Computed values

monoclinic Ag2Br6Cl [C2/c] was studied in r2SCAN+rVV10, where its calculated energy gap equals 0.0 eV.

orthorhombic NpAm2N4 [Pbam] was studied in HSE06 hybrid DFT, where its calculated energy gap equals 1.7 eV.

Within HSE06 hybrid DFT, monoclinic Cs2Li2SrBr6 [C2/m] is found to have a calculated energy gap of 5.5 eV.

Within r2SCAN meta-GGA, monoclinic Ca2Ni2Si [C2/c] is found to have a calculated energy gap of 0.0 eV.

Experimentally, NbO2 (I41/a) has a band gap of 0.88 eV. monoclinic NbO2 (niobium dioxide) [P2/c] was studied in r2SCAN meta-GGA, where its calculated energy gap equals 0.0 eV.

orthorhombic FeCoP [Pnma] was studied in HSE06 hybrid DFT, where its calculated energy gap equals 0.0 eV.

Within r2SCAN meta-GGA, tetragonal V4CoRu5 [P4/mmm] is found to have a calculated energy gap of 0.0 eV.

In the lab, MnGa2Se4 (I-4) shows an optical gap of 2.5 eV (at 298 K, from a Tauc plot of absorption, on a single crystal). MnGa2Se4 [I-4] was studied in GW (G0W0 from r2SCAN), where its calculated energy gap equals 3.0 eV.

Within r2SCAN meta-GGA, monoclinic SrY3Ir [P21/m] is found to have a calculated energy gap of 0.0 eV.

Within HSE06 hybrid DFT, monoclinic Ca2PaP3 [C2/m] is found to have a calculated energy gap of 1.5 eV.

monoclinic C16H13N3O [Pc] was studied in HSE06 hybrid DFT, where its calculated energy gap equals 3.4 eV.

When CsAgSe4 (P212121) is measured, the band gap is 1.63 eV (optical diffuse reflectance). orthorhombic CsAgSe4 [P212121] was studied in HSE06 hybrid DFT, where its calculated energy gap equals 2.1 eV.

monoclinic Tm(NO3)3 (thulium nitrate) [P21/c] was studied in r2SCAN+rVV10 (remark: 4f levels left out), where its calculated energy gap equals 3.9 eV.

Within r2SCAN+rVV10, PtGeS4 [C2/m] is found to have a calculated energy gap of 1.3 eV.

monoclinic La3Pd2Sn4 [C2/m] was studied in r2SCAN meta-GGA, where its calculated energy gap equals 0.0 eV.

Within GW (G0W0 from r2SCAN), cubic ZnTa2N4 [Fd-3m] is found to have a calculated energy gap of 1.1 eV.

Within HSE06 hybrid DFT, cubic Rb2AgCmBr6 [Fm-3m] is found to have a calculated energy gap of 4.0 eV.

tetragonal Cs4InSbBr12 [P4/mmm] was studied in HSE06 hybrid DFT, where its calculated energy gap equals 1.0 eV.

tetragonal CH2N4O [P41212] was studied in HSE06 hybrid DFT, where its calculated energy gap equals 5.9 eV.

triclinic Sr13Mn8O30 [P-1] was studied in HSE06 hybrid DFT, where its calculated energy gap equals 1.4 eV.

Zr2Ni2Bi [P4/mbm] was studied in r2SCAN meta-GGA, where its calculated energy gap equals 0.0 eV.

orthorhombic Ba3AsP [Cmmm] was studied in HSE06 hybrid DFT, where its calculated energy gap equals 0.7 eV.

orthorhombic Ca2NiIrSn4 [Amm2] was studied in r2SCAN meta-GGA, where its calculated energy gap equals 0.0 eV.

Rb2MgSn [Cmcm] was studied in HSE06 hybrid DFT, where its calculated energy gap equals 0.4 eV.